Computed values

1. PNO (I212121): PET-OMAD-S (machine-learned potential) volume 13 Å³/atom
2. ordered HgAs0.25P1.75 (P1, No. 1): HSE06 transverse speed of sound in a polycrystal 2.292 km/s, elastic Debye temperature 264.9 K
3. Al2InP2As (Cm, No. 8): LDA (remark: without LO-TO splitting) highest zone-center phonon frequency 443 cm-1
4. vanadium pentoxide (P-1, No. 2), uniaxial strain ∥ [100]: -1%: HSE06+D3(BJ) theoretical band gap 3.5 eV; vs experiment: unstrained V2O5 (Pmmn): optical gap = 2.31 eV (powder, diffuse reflectance)